Simulation summary

Q: What does revTPSS give for HfCoC2 (space group P4/nmm)?
A: The density of states within about 0.2 eV of the Fermi energy is 0.444 states/eV per atom.

Q: What does rSCAN give for HfVMo2N4 (space group P3m1) (remark: doubtful: the average over energy may be far from the value at the Fermi level itself, and can even change the other way)?
A: The density of states within about 0.2 eV of the Fermi energy is 0.446 states/eV per atom.

Q: What does LDA (VWN) give for ZrCo5 (space group P6/mmm)?
A: The density of states within about 0.2 eV of the Fermi energy is 1.841 states/eV per atom, the spin polarization P close to the Fermi level is -44.62 % and the maximum local spin moment is 1.208 Bohr magnetons.

Task: estimate the BEEF-vdW result for LaPd4Al2 (space group I4/mmm).
Answer: density of states within about 0.2 eV of the Fermi energy 0.474 states/eV per atom

Q: What does HSE give for IrSn2 (space group Fm-3m) (-0.8% (001) biaxial strain)?
A: The density of states within about 0.2 eV of the Fermi energy is 0.344 states/eV per atom and the Fermi-surface average of vF is 8.988 10⁵ m/s.

Q: What does GGA-PBEsol give for lanthanum ferrite (space group Pm-3m) (constrained to the LaAlO3 lattice)?
A: The density of states within about 0.2 eV of the Fermi energy is 0.504 states/eV per atom, the spin polarization P close to the Fermi level is -67.23 % and the maximum local spin moment is 2.257 Bohr magnetons.
As measured, unstrained LaFeO3 (Pnma) has an ordered moment of 4.6 μB (for Fe).

Q: What does GGA-PBEsol give for MnRhAgSn (space group F-43m)?
A: The density of states within about 0.2 eV of the Fermi energy is 0.547 states/eV per atom, the Fermi-surface average of vF is 5.407 10⁵ m/s, the spin polarization P close to the Fermi level is -17.69 %, the Voigt–Reuss–Hill shear modulus is 23.96 GPa, the modulus of elasticity (Hill average) is 68.16 GPa and the single-crystal elastic constant C11 is 148.2 GPa.

Task: estimate the HSE result for LaRh2P (space group Cmmm).
Answer: density of states within about 0.2 eV of the Fermi energy 0.281 states/eV per atom

Q: What does GGA-PBEsol give for Y2Pb (space group P4/nmm) (on the lattice of Y2Sb) (remark: doubtful: the average over energy may be far from the value at the Fermi level itself, and can even change the other way)?
A: The density of states within about 0.2 eV of the Fermi energy is 0.646 states/eV per atom.

Task: estimate the r²SCAN result for PdAu6In (space group I4/mmm).
Answer: density of states within about 0.2 eV of the Fermi energy 0.283 states/eV per atom

Q: What does HSE give for NiPtGe2 (space group P21/m) (constrained to the CoNiGe2 lattice)?
A: The density of states within about 0.2 eV of the Fermi energy is 0.174 states/eV per atom.

Task: estimate the WC result for ZrVCu2Pb4 (space group P4mm).
Answer: density of states within about 0.2 eV of the Fermi energy 0.654 states/eV per atom, spin polarization P close to the Fermi level 22.99 % and maximum local spin moment 2.203 Bohr magnetons

Q: What does r²SCAN-L give for IrCo5 (space group P-62m)?
A: The density of states within about 0.2 eV of the Fermi energy is 0.939 states/eV per atom, the spin polarization P close to the Fermi level is -37.73 % and the maximum local spin moment is 1.747 Bohr magnetons.

Task: estimate the GGA-PBEsol result for VReFe4 (space group F-43m) (+1% biaxial strain in the (001) plane).
Answer: density of states within about 0.2 eV of the Fermi energy 1.382 states/eV per atom, spin polarization P close to the Fermi level 19.23 %, maximum local spin moment 1.033 Bohr magnetons, spin-orbit-induced magnetic anisotropy energy (positive for an easy axis) -0.020 meV atom⁻¹, MAE density (easy axis if positive) -0.284 MJ/m³ and orbital moment of the most magnetic element 0.035 Bohr magnetons

Task: estimate the SCAN result for MoCoGe (space group P63mc) (6 GPa).
Answer: density of states within about 0.2 eV of the Fermi energy 0.942 states/eV per atom

Task: estimate the optB88-vdW result for Ti6PtIn (space group Pm-3).
Answer: density of states within about 0.2 eV of the Fermi energy 1.268 states/eV per atom

Task: estimate the LDA result for 1T-hafnium ditelluride (space group P-3m1) (uniaxial [11-20] strain of -1.6%).
Answer: density of states within about 0.2 eV of the Fermi energy 0.294 states/eV per atom, Fermi-surface average of vF 4.542 10⁵ m/s, strain energy per atom 1.858 meV atom⁻¹ and applied uniaxial stress (σ > 0 for tension) -1.323 GPa

Q: What does LDA give for TaW2Rh (space group Fm-3m)?
A: The density of states within about 0.2 eV of the Fermi energy is 1.402 states/eV per atom and the Fermi-surface average of vF is 2.649 10⁵ m/s.

Q: What does GGA-PBEsol give for Mn2Al (space group I4/mmm) (-0.5% (110) biaxial strain)?
A: The density of states within about 0.2 eV of the Fermi energy is 0.864 states/eV per atom, the Fermi-surface average of vF is 2.241 10⁵ m/s, the strain energy per atom is 0.801 meV atom⁻¹ and the mean in-plane stress (negative in compression) is -2.316 GPa.

Task: estimate the BEEF-vdW result for Pt2Co5Ni3 (space group P3m1).
Answer: density of states within about 0.2 eV of the Fermi energy 1.109 states/eV per atom, spin polarization P close to the Fermi level -71.70 % and maximum local spin moment 1.873 Bohr magnetons

Q: What does r²SCAN give for cubic perovskite SrNbO3 (space group Pm-3m)?
A: The density of states within about 0.2 eV of the Fermi energy is 0.243 states/eV per atom.

Task: estimate the PBEsol+SOC result for Ag2TlFeS4 (space group I-4).
Answer: density of states within about 0.2 eV of the Fermi energy 0.424 states/eV per atom, maximum local spin moment 3.267 Bohr magnetons and highest atom-resolved orbital moment mL in absolute value 0.052 Bohr magnetons

Task: estimate the LDA result for Pb2Sn2MgS5 (space group R3m) (at 6 GPa).
Answer: density of states within about 0.2 eV of the Fermi energy 0.038 states/eV per atom

Q: What does r²SCAN give for VFe (space group Imma) (remark: doubtful)?
A: The density of states within about 0.2 eV of the Fermi energy is 0.720 states/eV per atom, the Fermi-surface average of vF is 3.081 10⁵ m/s, the spin polarization P close to the Fermi level is 35.38 %, the Voigt–Reuss–Hill shear modulus is 90.02 GPa, the modulus of elasticity (Hill average) is 226.2 GPa and the maximum local spin moment is 2.375 Bohr magnetons.
When VFe (CsCl type, ordered, Pm-3m) is measured, the ordered moment is 1.14 μB (for Fe, approximate, derived from sublattice moments of 80% ordered sample). When VFe (Pm-3m) is measured, the shear modulus is 65.6 GPa (ultrasonic pulse-echo).